Calculated properties

## rhombohedral ZnPbSSe (R3m)
vdW-DF-cx results
B_0: 71 GPa

## cubic ZrSnCaSrO₆ (F4̄3m)
DFT-PBEsol results
average volume per atom: 13.6 A^3/atom

## tetragonal PbSiGe₂ (P4̄m2), +2.4% uniaxial strain along [100], other dimensions held
DFT-PBEsol results
remark: doubtful
DOS near E_F (about ±0.2 eV): 0.105 states/eV per atom

## wurtzite ZnO (P63mc), +1% uniaxial strain along [0001]
DFT-PBE results
average volume per atom: 12.5 A^3/atom
measured: unstrained ZnO (P63mc): volume = 11.90 Å³/atom (293 K, diffraction)

## monoclinic MoSeTe (Pm), +1.5% uniaxial strain along [001]
rev-vdW-DF2 results
unit cell dimension a: 5.905 Å
b-axis length: 3.414 Å
unit-cell edge length c: 13.86 Å
crystallographic density D_x: 7.192 g/cm³
average distance from each atom to its closest neighbor: 2.606 Å
minimum distance from Se to its nearest neighbors: 2.538 Å

## monoclinic TaSbO₅ (Pm), +2.4% uniaxial strain along [010]
GLLB-SC results
theoretical bandgap: 2.59 eV

## rhombohedral OsNbLi₂O₆ (R3), -2.4% biaxial strain in the (0001) plane
DFT (r2SCAN) results
largest on-site spin moment: 2.075 μ_B

## rhombohedral MoW₂N₃ (R3), +1.6% biaxial strain in the (0001) plane, other dimensions held
PET-MAD-S 1.6 (machine-learned potential) results
energy difference ΔE with respect to the unstrained lattice: 8.616 meV atom⁻¹
mean in-plane stress (negative in compression): 7.248 GPa

## Pd5NiTe6 (P-3m1), -1.5% uniaxial strain along [0001]
DFT-PBE results
average volume per atom: 21.3 A^3/atom

## tetragonal CaBa₃P₂O (P4/mmm)
PET-OMat-S (machine-learned potential) results
average volume per atom: 34.8 A^3/atom

## hexagonal NbC (P6̄m2)
PET-OMAD-S (machine-learned potential) results
Hill-averaged shear modulus G_H: 111.3 GPa
Young's modulus E in the Hill approximation: 292.3 GPa
C11: 423.4 GPa
C12: 150.0 GPa
C13: 156.4 GPa
C33: 602.8 GPa
measured: NbC (Fm-3m): Young's modulus = 580 GPa; NbC (cubic, Fm-3m): shear modulus = 200 GPa (293 K)

## NbWO5 (I4mm)
DFT-PBEsol results
DOS near E_F (about ±0.2 eV): 0.279 states/eV per atom